Computed values

r²SCAN predicts that orthorhombic V2O5 (space group #59) (+1% equibiaxial strain in (001)) has a lattice constant a of 3.576 Å, a lattice constant b of 11.63 Å, a density of 3.392 g/cm³, a mean distance to the nearest neighbour of 1.692 Å, a longest distance from O to its first shell of neighbours of 2.036 Å and a strain normal to the (001) plane of -2.131 %. Experimentally, V2O5 (Pmmn) has a = 3.564, b = 11.512, c = 4.368 Å (292 K, diffraction, on the paper's own axes). Experimentally, unstrained V2O5 (rhombic, Pmmn) has a density of 3.357 g/cm³ (291 K).

HSE predicts that MgCd4Se5 (space group R3m) (-2.4% biaxial strain in the (0001) plane) has a lowest optical phonon at the zone centre (negative if imaginary) of 24.68 cm⁻¹.

HISS predicts that hexagonal lanthanum gadolinium cobalt boride (LaGdCo6B4) (space group #191) has a calculated band gap of 0.00 eV.

r2SCAN+D3(BJ) gives C2F6S (space group P21/m) (at 3 GPa) a volume of 11.5 Å³/atom.

r2SCAN+SOC gives orthorhombic Ti-Mo-Al compound TiMoAl4 (space group #38) a density of states within about 0.2 eV of the Fermi level of 0.573 states/eV per atom.

mTASK predicts that NaLi3Sr2O4 (space group Cm) has a mean electron mass of 0.84 m_e.

PET-OMat-S (machine-learned potential) gives A15 V3Ir a lowest optical phonon at the zone centre (negative if imaginary) of 131.8 cm⁻¹.

r²SCAN gives tetragonal lead cadmium tin antimonide (PbCdSn2Sb4) (space group #82) (+0.8% equibiaxial strain in (001)) a volume of 38.1 Å³/atom.